{"compound": "ordered ZrSi0.75Ge0.25", "space_group": "P2/m, #10", "method": "PET-MAD-S 1.6 (machine-learned potential)", "B_0 [GPa]": 102}
{"compound": "β-InSe", "space_group": "P63/mmc, #194", "lab value": "InSe (3-layer polytype, R3m): bulk modulus = 35 GPa (ultrasonic measurement)", "method": "PBE+D3(BJ)", "B_0 [GPa]": 28}
{"compound": "NbP", "space_group": "Fm-3m, #225", "lab value": "NbP (I41md): bulk modulus = 207 GPa (synchrotron XRD in a diamond anvil cell)", "method": "GGA-PBEsol", "B_0 [GPa]": 185}
{"compound": "Mn4Ir3RhSi4", "space_group": "Pm, #6", "method": "PET-OMat-S (machine-learned potential)", "B_0 [GPa]": 152}
{"compound": "KTe2O6", "space_group": "Fd-3m, #227", "method": "GGA-PBE", "B_0 [GPa]": 99}
{"compound": "bcc W", "lab value": "bulk modulus = 311 GPa (293 K)", "method": "GGA-PBEsol", "B_0 [GPa]": 324}
{"compound": "PtNi3SiGe3", "space_group": "Pm, #6", "method": "PET-OMat-S (machine-learned potential)", "B_0 [GPa]": 139}
{"compound": "TaCoGe2Si2", "space_group": "R3m, #160", "method": "MACE-MPA-0 (machine-learned potential)", "B_0 [GPa]": 143}
{"compound": "B2 AgMg", "space_group": "Pm-3m", "lab value": "bulk modulus = 67.6 GPa (beta', single crystal, 150 K, from single-crystal elastic constants)", "method": "r2SCAN meta-GGA", "B_0 [GPa]": 72}
{"compound": "HfTi2N3", "space_group": "P-3m1, #164", "method": "PET-MAD-S 1.6 (machine-learned potential)", "B_0 [GPa]": 242}
{"compound": "Ge3C", "space_group": "C2/m", "method": "PET-OMat-S (machine-learned potential)", "B_0 [GPa]": 92}
{"compound": "ordered Li3Cd0.5Zn0.5", "space_group": "R-3m, #166", "method": "MACE-MPA-0 (machine-learned potential)", "B_0 [GPa]": 18}
{"compound": "MnZnSn2O6", "space_group": "R3, #146", "method": "rigid-ion Morse (force field)", "B_0 [GPa]": 139}
{"compound": "Sc3C2Br", "space_group": "P-3m1, #164", "method": "SevenNet-0 (machine-learned potential)", "B_0 [GPa]": 99}
{"compound": "W2ReO9", "space_group": "P4/mmm", "method": "PET-OMat-S (machine-learned potential)", "B_0 [GPa]": 223}
{"compound": "VTa2MoSi8", "space_group": "P4/mmm, #123", "method": "PET-OMat-S (machine-learned potential)", "B_0 [GPa]": 180}
{"compound": "ordered Hg0.25Zn0.75Se0.5Te0.5", "space_group": "Pmm2, #25", "method": "PET-MAD-S 1.6+D3(BJ) (machine-learned potential)", "B_0 [GPa]": 53}
{"compound": "HfS2", "space_group": "Pa-3", "lab value": "HfS2 (P-3m1): bulk modulus = 31.9 GPa", "method": "PBE+D3(BJ)", "B_0 [GPa]": 114}
{"compound": "PtNi3GeSi3", "space_group": "Pm", "method": "PET-OMat-S (machine-learned potential)", "B_0 [GPa]": 157}
{"compound": "B2 AuZn", "space_group": "Pm-3m, #221", "lab value": "bulk modulus = 122 GPa (neutron scattering in a pressure cell)", "method": "GGA-PBE", "B_0 [GPa]": 119}
{"compound": "ThPt3", "space_group": "Pm-3m, #221", "method": "r2SCAN meta-GGA", "B_0 [GPa]": 188}
{"compound": "ordered CdS0.5Te0.5", "space_group": "P-4m2, #115", "method": "PBE+D3", "B_0 [GPa]": 48}
{"compound": "LiGaS2", "space_group": "P3m1, #156", "method": "MACE-MPA-0 (machine-learned potential)", "B_0 [GPa]": 45}
{"compound": "Zr2Ti2CN3", "space_group": "R-3m", "method": "MACE-MPA-0 (machine-learned potential)", "B_0 [GPa]": 258}